Computed values

| Crystal | Symmetry | Case | Functional | Remark | Result | expt. |
|---|---|---|---|---|---|---|
| monoclinic NbTa₅ | P2/m | - | r2SCAN | - | density of states at the Fermi level 1.181 states/eV per atom | - |
| monoclinic O₆Si₂Ti | C2 | +1% uniaxial strain along [010] | LAK | - | theoretical smallest direct gap 4.888 eV | - |
| Eu2Rh3Ag7 | P2/m | - | PBE+U | - | formation energy -0.10 eV/atom | - |
| tetragonal CsGe₃Pt | I4mm | - | LDA | - | volume 21.6 Å³/atom | - |
| Ge2ZrTiO6 | I4mm | - | PBEsol | doubtful | lattice constant c 9.107 Å | - |
| tetragonal Co₃Fe₂Pt₃ | P4̄m2 | - | PET-OMat-S (machine-learned potential) | - | elastic constant C44 122.1 GPa; Poisson's ratio (Hill average) -0.188; longitudinal speed of sound in a polycrystal 3.265 km/s; transverse speed of sound in a polycrystal 2.485 km/s; elastic Debye temperature 337.4 K | - |
| MgLaLuS4 | I4mm | - | HSE06@PBE | - | theoretical band gap 2.88 eV | - |
| NiAs-type chromium monoselenide | - | - | CHGNet 0.3.0 (machine-learned potential) | not the ground state | volume 19.3 Å³/atom | volume = 17.97 Å³/atom (diffraction) |
| wurtzite aluminium nitride | P6₃mc | +1% uniaxial strain along [1-100] | HSE06@PBE | - | theoretical band gap 5.46 eV | unstrained AlN (2H, P63mc): band gap = 6.2 eV (direct) |
| CdHgZn3Te5 | Cm | +3% uniaxial strain along [001] | PBE+D4 | - | hole mass (harmonic mean over directions) 0.109 m_e; energy relative to the unstrained cell 2.822 meV/atom; uniaxial stress, positive in tension 1.008 GPa | - |
| tetragonal O₆Pb₂TaTi | P4/mmm | +0.5% uniaxial strain along [100] | PBE | - | volume 13.3 Å³/atom | - |
| rock-salt LaSb | Fm-3m | at 2 GPa | LDA (VWN) | - | theoretical band gap 0.00 eV | LaSb (NaCl type, Fm-3m) at ambient pressure: band gap = 0 eV (a metal, no gap) |
| tetragonal FeNbO₆Pb₂ | P4/mmm | - | r2SCAN | - | volume 12.8 Å³/atom | - |
| GeSi2O6 | C222 | -1.5% biaxial strain in the (001) plane | PET-OMat-S+D3(BJ) (machine-learned potential) | - | volume 14.5 Å³/atom | - |
| rhombohedral CsCuF₂ | R3̄m | - | PBE | doubtful | hole mass (harmonic mean over directions) 4.969 m_e | - |
| HfZrO4 | P-4m2 | - | GW (G₀W₀@PBE) | - | theoretical band gap 5.85 eV | - |
| rhombohedral Al₃As₇Ga₄ | R3m | - | PBEsol | - | hole mass (harmonic mean over directions) 0.138 m_e | - |
| rhombohedral Mg₂O₆SiTi | R3 | - | SevenNet-l3i5+D3(BJ) (machine-learned potential) | - | lowest optical phonon at the zone centre (negative if imaginary) 230.7 cm⁻¹ | - |
| hexagonal Bi₃Y₅ | P6₃/mcm | - | PET-OMAD-S (machine-learned potential) | - | shear modulus (Hill average) 33.91 GPa; Young's modulus (Hill average) 85.45 GPa; elastic constant C11 112.9 GPa; elastic constant C12 45.46 GPa; elastic constant C13 27.08 GPa; elastic constant C33 110.4 GPa | - |
| orthorhombic ordered Zr₀.₅Ti₀.₅O₂ | Cmmm | - | HSE06 | - | theoretical band gap 3.58 eV | Zr0.5Ti0.5O2 (alloy, Pbcn): band gap = 3.65 eV (diffuse reflectance at room temperature) |
| natrite (disodium carbonate) | - | - | PBE | doubtful | hole mass (harmonic mean over directions) 3.175 m_e | - |
| cubic ordered Al₀.₇₅Ga₀.₂₅Sb | P4̄3m | -2% biaxial strain in the (001) plane | HSE06@PBE | - | theoretical smallest direct gap 1.202 eV | - |
| orthorhombic ordered ZnS₀.₂₅Se₀.₅Te₀.₂₅ | Pmm2 | - | PBEsol | - | bulk modulus 64 GPa | - |
| rhombohedral CdPb₃SSe₃ | R3m | +2% biaxial strain in the (0001) plane, other dimensions held | PET-OMAD-S (machine-learned potential) | - | energy relative to the unstrained cell 7.431 meV/atom; mean in-plane stress, positive in tension 2.158 GPa | - |